HSE06 gives AgSn5 in Fmmm an average DOS within approximately ±0.4 eV of the Fermi level of 0.393 states/eV per atom.

WC predicts that a Cu dopant on an In site in D019 Ti₃In in P6₃/mmc (25% Cu substitution) has an average DOS within approximately ±0.4 eV of the Fermi level of 1.403 states/eV per atom.

PBEsol predicts that Ga substituting for Al in AgAlSSe in I212121 (1 in 8) has an energy of substitution of 0.81 eV.

rigid-ion Morse (force field) gives tetragonal tin dioxide in P4₂/nmc an average volume per atom of 11.8 Å3/atom. Experimentally, SnO2 (P42/mnm) has a volume of 11.97 Å³/atom (diffraction).

r2SCAN predicts that the (101) surface of Nb4GaSb2 in I4/mcm (8.9 Å film) has an average DOS within approximately ±0.2 eV of the Fermi level of 0.610 states/eV per atom.

HSE12s predicts that tetragonal SrCu₂As₂(100) in P4/nmm (4.2 Å thick layer) has a computed energy band gap of 0.00 eV. In experiments on bulk SrCu2As2 (I4/mmm), the band gap is 0 eV (metallic, no gap).

r2SCAN predicts that a Cd dopant on a Ga site (site 1 of 5) in trigonal Ga₅AlN₅As in P3m1 (1-in-20 replacement) has a computed energy gap between occupied and unoccupied states of 0.000 eV.

EAM (force field) predicts that the (0001) surface of Co2Ni3Cu in P-3m1 (18.2 Å film) has an E_surf of 1.69 J/m².

GAM predicts that a neutral Ga vacancy (next to 1 As and 3 Sb) in InGa4AsSb4 in Cm (30-atom cell, from the pure elements) (remark: doubtful: it includes the strain energy of another functional's geometry) has an E_form of 1.66 eV.

HSE06 predicts that an As dopant on a Si site in tetragonal CeMo₂CSi₂ in P4/mmm (1-in-8 replacement) has an average DOS within approximately ±0.4 eV of the Fermi level of 0.601 states/eV per atom.

BEEF-vdW gives a Sr dopant on a Cd site in cubic cadmium selenide in Fm3̄m (1-in-16 replacement) a computed energy gap between occupied and unoccupied states of 0.000 eV.

HLE16 predicts that a two-dimensional structure of trigonal CdAt₂ in P3̄m1 (3-layer-thick film) has a conduction band minimum below the vacuum level of 4.78 eV.

BEEF-vdW gives monoclinic Mo₅Ag in C2/m an average DOS within approximately ±0.2 eV of the Fermi level of 0.658 states/eV per atom.

HISS gives a film, in (101̄0) orientation, of Hf₆Sb₂As (roughly 13 angstroms thick, using the ordered phase's crystallographic axes, outermost hafnium atoms replaced by niobium) a work function φ of 4.06 eV.

r2SCAN gives As substituting for S (site 4 of 4) in a sheet of WMo4S4Se6 (12.5% As) a computed max. energy gap near EF of 1.383 eV and a computed energy gap between occupied and unoccupied states of 0.037 eV.

PBEsol gives the (010) surface of Zr3Ru2Si4 in C2/m (8.0 Å film) an E_surf of 2.27 J/m².